Within MACE-MPA-0 (machine-learned potential), Nb2MoSi6 (niobium molybdenum silicide) (No. 21) (-1.5% equibiaxial strain in (001)) is found to have a volume per atom of 14.0 Å³/atom.
Within optB86b-vdW, a sheet of BiSbSe3 is found to have an orientationally averaged effective hole mass (harmonic average) of 0.876 m₀.
Within HSE06@PBE, cubic SnRb2Br6 is found to have a computed bandgap energy of 2.30 eV.
Within LDA (VWN), In2TeSe (R3m) (at 8 GPa) is found to have a computed bandgap energy of 0.34 eV.
intermetallic LiPbAlBi2 (No. 47) (+2.4% equibiaxial strain in (001)) was studied in PBEsol (remark: doubtful: the k-mesh, or the interpolation on it, may be too coarse), where its density of states N(E) averaged over approximately EF ± 0.2 eV equals 0.553 states/eV per atom.
InF3 (indium fluoride) (No. 164) (at 12 GPa) was studied in MACE-MPA-0 (machine-learned potential), where its volume per atom equals 12.1 Å³/atom. In the lab, InF3 (R-3c) at ambient pressure shows a volume of 15.19 Å³/atom (diffraction).
Lu3CrPbO8 (lutetium chromium lead oxide) (No. 63) was studied in PBE+U, where its total magnetic moment per atom equals 0.08 Bohr magnetons per atom.
SnPdSe4 (tin palladium selenide) (No. 10) was studied in rev-vdW-DF2, where its average Sn-site bond length (6 nearest neighbors) equals 2.742 Å.
In3GaAl2N6 (indium gallium aluminum nitride) (No. 8) (+2% equibiaxial strain in (100)) was studied in PBE+D3, where its electron band mass equals 0.11 m₀.
Within optB88-vdW, TiSiO4 (No. 5) is found to have an orientationally averaged effective hole mass (harmonic average) of 2.204 m₀.
Within HSE06, SnO2 (P42/nmc) is found to have a computed lowest direct band-gap energy E_dir of 2.807 eV. As measured, SnO2 (P42/mnm) has a band gap of 3.5 eV (n-type electrode).
Within SevenNet-0 (machine-learned potential), ilmenite TiMgO3 is found to have a formation enthalpy of -3.00 eV/atom. In the lab, it shows a formation enthalpy of -1573 kJ/mol (geikielite, rhombohedral, 298 K).
Li2FeCl4 (lithium iron chloride) (No. 65) was studied in HSE06, where its total magnetic moment per atom equals 0.57 Bohr magnetons per atom.
cubic perovskite FeBaO3 was studied in WC+SOC, where its total magnetic moment per atom equals 0.69 Bohr magnetons per atom. Experimentally, it has a saturation moment per atom of 0.7 μB (cubic perovskite, powder, in a saturating field, magnetisation).
Within PET-OMAD-S+D3(BJ) (machine-learned potential), ordered WSe1.75S0.25 (No. 8) (-3% equibiaxial strain in (001)) is found to have a volume per atom of 17.7 Å³/atom.
Within RPBE, Cd2Ta2O7 (Fd-3m) (remark: doubtful: it includes the strain energy of another functional's geometry) is found to have a formation enthalpy of -2.18 eV/atom.
Within vdW-DF-C09, MnNiF4 (manganese nickel fluoride) (No. 65) (remark: doubtful: it includes the strain energy of another functional's geometry) is found to have a formation enthalpy of -2.07 eV/atom.
Within PBE, PbCsIBr2 (No. 123) is found to have a formation enthalpy of -1.31 eV/atom.
Within PBE, Lu2InGaO6 (lutetium indium gallium oxide) (No. 187) (remark: without LO-TO splitting) is found to have a top zone-centre optical mode of 660 cm-1.
Within r2SCAN+D3(BJ), Ga-I is found to have a volume per atom of 19.0 Å³/atom. As measured, it has a volume of 19.47 Å³/atom (diffraction).
Within optB86b-vdW, Li2RhScO4 (lithium rhodium scandium oxide) (No. 164) (constrained to the Li2RhAlO4 lattice) is found to have a computed bandgap energy of 1.35 eV.
hcp Cd (No. 194) (at 3 GPa) was studied in r²SCAN, where its density of states N(E) averaged over approximately EF ± 0.2 eV equals 0.203 states/eV per atom and its average Fermi velocity equals 14.93 10⁵ m/s.
intermetallic NiCoPtAl3 (No. 99) was studied in PET-OMat-S (machine-learned potential), where its elastic modulus C44 equals 100.9 GPa.
ordered Sr0.5Ca0.5O (No. 166) (-1.2% uniaxial strain parallel to [0001]) was studied in r²SCAN, where its orientationally averaged effective hole mass (harmonic average) equals 0.887 m₀, its E_strain equals 1.136 meV atom⁻¹ and its σ (uniaxial, tension positive) equals -1.949 GPa.
Within PBE, MoW2Ge3Si3 (No. 8) (-1.5% equibiaxial strain in (001)) is found to have a density of states N(E) averaged over approximately EF ± 0.2 eV of 0.153 states/eV per atom, an E_strain of 9.845 meV atom⁻¹ and a half-trace of the in-plane stress tensor (compression negative) of -7.263 GPa.
CrMoC2 (chromium molybdenum carbide) (No. 166) (+2% equibiaxial strain in (0001)) was studied in PBE, where its total magnetic moment per atom equals 0.42 Bohr magnetons per atom.
ordered Sn1.5Ge1.5N4 (No. 6) was studied in PBEsol, where its unit-cell parameter a equals 8.157 Å, its b equals 3.254 Å, its cell length c equals 8.321 Å, its theoretical density equals 5.789 g/cm^3, its nearest-neighbor distance averaged over all atoms equals 1.910 Å and its conventional unit cell angle β equals 117.0 deg.
Within LAK, ordered Sn0.25Si0.25Ge0.5 (No. 115) is found to have a computed lowest direct band-gap energy E_dir of 0.358 eV.
Within LDA, VSnHfSe6 (vanadium tin hafnium selenide) (No. 156) is found to have a density of states N(E) averaged over approximately EF ± 0.2 eV of 0.355 states/eV per atom, a spin polarisation near the Fermi level of 63.84 % and a highest spin magnetic moment among all atomic sites of 1.213 Bohr magnetons.
Ba2GeO4 (No. 139) was studied in HSE06@PBE, where its computed bandgap energy equals 3.64 eV.
Within r²SCAN, CdMnSe2 (cadmium manganese selenide) (No. 156) (remark: not the ground state) is found to have a total magnetic moment per atom of 1.25 Bohr magnetons per atom.
Within PET-OMat-S+D3(BJ) (machine-learned potential), ordered In0.25Ga0.75As (No. 8) (+1.6% biaxial strain parallel to (100), zero out-of-plane strain) is found to have an E_strain of 5.608 meV atom⁻¹ and a half-trace of the in-plane stress tensor (compression negative) of 2.244 GPa.